[HSE] InAl2P3 (Imm2), 1 GPa: calculated band gap = 2.21 eV
[GGA-PBEsol] LuC3O6H3 (R3m) (remark: without LO-TO splitting): highest Γ-point phonon frequency = 2951 1/cm
[GGA-PBEsol] AgPbBr3 (P1): volume = 35.5 Å3/atom
[optB88-vdW] FeGa2Se4 (P-42m) (remark: not the ground state; doubtful: it includes the strain energy of another functional's geometry): formation energy = -0.44 eV atom⁻¹
[r²SCAN] GaPS2TeSe (P1): directional harmonic mean hole mass ⟨1/mh*⟩⁻¹ = 0.698 m₀
[GGA-PBEsol] Ba3SeO6 (R-3): Hill shear modulus = 25.22 GPa, Young's modulus E in the Hill approximation = 70.10 GPa, second-order elastic constant C11 = 143.5 GPa, second-order elastic constant C12 = 87.14 GPa, second-order elastic constant C13 = 85.64 GPa
[rev-vdW-DF2] SrSn2N2 (R-3m): minimum optical phonon frequency ω_min at the Γ point (imaginary modes negative) = 61.83 1/cm
[PET-MAD-S 1.6+D3(BJ) (machine-learned potential)] MgLaCuP2 (P3m1), (11-20)-plane biaxial strain: -1.6%: volume = 19.8 Å3/atom
[PET-OMat-S (machine-learned potential)] C49 TiSi2, +1.5% uniaxial strain parallel to [001]: volume = 14.5 Å3/atom [measured: unstrained TiSi2 (Fddd): volume 14.14 Å³/atom (diffraction)]
[GAM] BaSbO2Cl (Cmcm): relative permittivity εr (electronic contribution, averaged over directions) = 3.717, long-wavelength refractive index n∞ averaged over polarisation directions = 1.928
[LAK] BaCoIrO6 (P312): volume = 14.4 Å3/atom
[r²SCAN] GaIn6P2As5 (R3m): cell length a = 4.234 angstrom, cell length c = 72.71 angstrom, ρ = 5.274 g/cm^3, average nearest-neighbour interatomic distance = 2.562 angstrom
[HSE] La2NiCu (Amm2): minimum optical phonon frequency ω_min at the Γ point (imaginary modes negative) = 65.50 1/cm
[HSE] KAuF6 (R-3m): calculated smallest valence-to-conduction band gap at the same k-point = 4.635 eV
[WC] AuCdCuZn (F-43m): volume = 15.3 Å3/atom
[GGA-PBEsol] BaBi2S4 (Cmcm): minimum optical phonon frequency ω_min at the Γ point (imaginary modes negative) = -30.25 1/cm